First-principles data

crystal	symmetry	theory	remark	result	experiment
rhombohedral AlV3O6	R3, No. 146	PBE	-	DOS within ~0.2 eV of EF 0.697 states/eV per atom; spin polarization around the Fermi energy 99.72 %; largest on-site spin moment 1.871 μB	-
trigonal niobium disulphide (NbS2)	P-3m1, No. 164	GFN1-xTB (tight binding)	without LO-TO splitting	highest-frequency Γ mode without LO–TO splitting 354 cm⁻¹	NbS2 (3-layer polytype, R3m): highest zone-centre phonon = 450 cm⁻¹ (Raman spectroscopy)